{"compound": "C49 zirconium disilicide", "system": "+0.75% uniaxial strain along [100]", "method": "r2SCAN meta-GGA", "V/N [A^3/atom]": 16.8, "experiment": "unstrained ZrSi2 (Cmcm): volume 16.71 Å³/atom (diffraction)"}
{"compound": "CrCo4Ga3", "space_group": "No. 123", "method": "HSE06 hybrid DFT", "electronic density of states near the Fermi level (within about 0.2 eV) [states/eV per atom]": 0.326, "spin polarisation of the electronic states near the Fermi level [%]": -13.14, "largest atomic spin magnetic moment [μB]": 1.975}
{"compound": "B1 zinc sulphide", "method": "r2SCAN+D3(BJ)", "remark": "doubtful: the gap is so narrow that the bands may be crossed or inverted", "calculated energy band gap [eV]": 0.12, "experiment": "ZnS (phase not stated): band gap 3.8 eV (298 K)"}
{"compound": "Cd2Hg4S3Se3", "space_group": "No. 156", "method": "EV93", "remark": "doubtful: so small a gap may close between the k-points", "calculated energy band gap [eV]": 0.07}
{"compound": "Ca3MgTe4O16", "space_group": "C2", "method": "mBJ", "electron effective mass m* [mₑ]": 0.67}
{"compound": "NbMo8", "space_group": "No. 139", "system": "+0.5% biaxial strain in the (001) plane", "method": "HSE06 hybrid DFT", "electronic density of states near the Fermi level (within about 0.2 eV) [states/eV per atom]": 0.404}
{"compound": "C6H8N2O2", "space_group": "No. 14", "method": "PET-OMat-S+D3(BJ) (machine-learned potential)", "remark": "doubtful: it relaxed to a cell whose proportions differ from the given one's by over 8%; without LO-TO splitting", "highest optical phonon frequency at Γ [1/cm]": 3146}
{"compound": "Ag2Zn2AlGaSe6", "space_group": "No. 1", "method": "DFT (PBEsol)", "formation energy from the elements [eV per atom]": -0.53}
{"compound": "Cu2HgPbS2Se2", "space_group": "Fmm2", "method": "HSE06 hybrid DFT", "calculated energy band gap [eV]": 0.00}
{"compound": "UBiTe", "space_group": "No. 129", "system": "+2% biaxial strain in the (001) plane", "method": "PBEsol+SOC", "magnetic moment [μ_B/atom]": 0.74, "experiment": "unstrained UBiTe (P4/nmm): saturation moment per atom 0.7333 μB (single crystal, along c, 2 K, VSM magnetisation against field)"}
{"compound": "VMnCoPd", "space_group": "No. 47", "method": "DFT (PBEsol)", "remark": "doubtful", "formation energy from the elements [eV per atom]": -0.13}
{"compound": "InGa2Se4", "space_group": "No. 111", "system": "+1.2% biaxial strain in the (100) plane", "method": "BEEF-vdW", "electronic density of states near the Fermi level (within about 0.2 eV) [states/eV per atom]": 0.350, "energy relative to the unstrained structure [meV/atom]": 0.267, "mean in-plane normal stress in the tension-positive convention [GPa]": 0.070}
{"compound": "Ga3Al2P4Sb", "space_group": "No. 160", "method": "HSE06 hybrid DFT", "calculated energy band gap [eV]": 0.67}
{"compound": "Co3In2B2", "space_group": "No. 65", "method": "r2SCAN meta-GGA", "electronic density of states near the Fermi level (within about 0.2 eV) [states/eV per atom]": 0.305, "spin polarisation of the electronic states near the Fermi level [%]": -16.27, "largest atomic spin magnetic moment [μB]": 1.207}
{"compound": "Th3P4-type hafnium(IV) nitride", "system": "+2.4% uniaxial strain along [111], other dimensions held", "method": "GLLB-SC", "calculated minimum direct band gap [eV]": 2.307, "experiment": "unstrained Hf3N4 (cubic Th3P4 type, I-43d): band gap 1.8 eV (nearly direct; spectroscopy combined with theory, soft X-ray spectroscopy)"}
{"compound": "Ta2VO6", "space_group": "P42/mnm", "system": "+1% biaxial strain in the (001) plane", "method": "EV93", "remark": "not the ground state", "strong optical absorption onset E_onset at 10 μm⁻¹ [eV]": 1.027, "589 nm reflectivity [%]": 13.90, "refractive index at 589 nm": 1.940, "extinction coefficient κ (λ = 589 nm)": 0.608, "refractive index at 193 nm": 2.039, "extinction coefficient κ (λ = 193 nm)": 1.372}
{"compound": "AuAg4CuSn4", "space_group": "No. 6", "system": "+1% biaxial strain in the (100) plane", "method": "DFT (PBEsol)", "V/N [A^3/atom]": 20.8}
{"compound": "sphalerite zinc telluride", "system": "+2.4% shear strain between [110] and [001]", "method": "HSE06 hybrid DFT", "electron effective mass m* [mₑ]": 0.11, "experiment": "unstrained ZnTe (F-43m): electron mass 0.12 m_e (average weighted mass)"}
{"compound": "V3C", "space_group": "No. 62", "method": "PET-OMAD-S (machine-learned potential)", "remark": "doubtful: it relaxed to a cell whose proportions differ from the given one's by over 8%", "bulk modulus [GPa]": 244}
{"compound": "YNi4Cd", "space_group": "No. 216", "system": "+1% biaxial strain in the (001) plane", "method": "DFT (PBEsol)", "V/N [A^3/atom]": 14.0}
{"compound": "Ca2BiInS5", "space_group": "No. 36", "method": "HSE12", "calculated minimum direct band gap [eV]": 3.081}
{"compound": "Mo3Rh", "space_group": "No. 223", "method": "r2SCAN meta-GGA", "V/N [A^3/atom]": 15.3}
{"compound": "HfTa3SiC2", "space_group": "No. 63", "method": "DFT (PBEsol)", "V/N [A^3/atom]": 13.7}
{"compound": "In4C2SSe", "space_group": "No. 82", "method": "r2SCAN meta-GGA", "harmonic mean of the directional hole effective masses [mₑ]": 0.178, "Hill-averaged shear modulus GH [GPa]": 38.43, "aggregate Young's modulus Y (VRH) [GPa]": 100.0, "elastic tensor component C11 [GPa]": 119.8, "elastic tensor component C12 [GPa]": 66.02}
{"compound": "wurtzite-derived Zn2PN3", "method": "rSCAN", "remark": "doubtful: it includes the strain energy of another functional's geometry", "formation energy from the elements [eV per atom]": -0.60}
{"compound": "Sn3MgO4", "space_group": "No. 38", "method": "DFT-LDA", "formation energy from the elements [eV per atom]": -1.62}
{"compound": "YCuS2", "space_group": "P3m1", "method": "r2SCAN meta-GGA", "electron effective mass m* [mₑ]": 0.76}
{"compound": "VPt3Zn2", "space_group": "No. 123", "method": "DFT-LDA", "remark": "doubtful: it includes the strain energy of another functional's geometry", "formation energy from the elements [eV per atom]": -0.59}
{"compound": "ordered Ta0.625Nb0.375", "space_group": "No. 123", "method": "RPA@r2SCAN", "formation energy from the elements [eV per atom]": 0.02}
{"compound": "chromium(II) sulfide", "space_group": "No. 194", "method": "LAK", "remark": "not the ground state", "V/N [A^3/atom]": 17.4, "experiment": "volume 14.81 Å³/atom (diffraction)"}
{"compound": "KNa2YCl6", "space_group": "R3", "system": "-3% biaxial strain in the (0001) plane", "method": "r2SCAN meta-GGA", "V/N [A^3/atom]": 27.1}
{"compound": "Ca3Fe2O5Br2", "space_group": "I4/mmm", "system": "on the lattice of Ca3Fe2O5Cl2", "method": "DFT (PBEsol)", "electronic density of states near the Fermi level (within about 0.4 eV) [states/eV per atom]": 0.426, "spin polarisation of the electronic states near the Fermi level [%]": -48.23, "largest atomic spin magnetic moment [μB]": 2.658}